DFT results

| Crystal | Symmetry | Theory | Remark | Result | measured |
|---|---|---|---|---|---|
| BaVOF4 | Fdd2 | r2SCAN+U | the magnetic order is undecided | net magnetic moment μ 0.14 μB/atom | - |
| 2H-cuprous chromite | - | r2SCAN+U+rVV10 | - | bulk modulus B$_{0}$ 174 GPa | CuCrO2 (R-3m): bulk modulus 156.7 GPa (powder, high-pressure X-ray diffraction) |
| titanium oxide Ti$_{8}$O$_{13}$ | R$\bar{3}$, #148 | r2SCAN+U | - | net magnetic moment μ 0.00 μB/atom | - |
| α-cadmium sulphate | Pmn2$_{1}$, #31 | AFQMC on cohesion (with the RPA's size correction) | - | AFQMC atomization energy per atom 4.049 eV atom⁻¹; fraction of the cohesive energy due to electron correlation 47 % | - |
| Li2SnF6 | P-31m | r2SCAN | - | density 4.28 g/cm³; energy relative to competing phases -68 meV per atom; cohesion energy 4.29 eV atom⁻¹ | - |
| barium titanium oxide Ba$_{4}$Ti$_{3}$O$_{10}$ | I4/mmm, #139 | r2SCAN+rVV10 | - | average volume per atom 13.7 Å^3/atom | - |
| Sr2FeAlO6 | Fm-3m | r2SCANh | - | theoretical band gap E$_{g}$ 0.93 eV | - |
| half-Heusler TiPtGe | - | r2SCAN | - | net magnetic moment μ 0.00 μB/atom | - |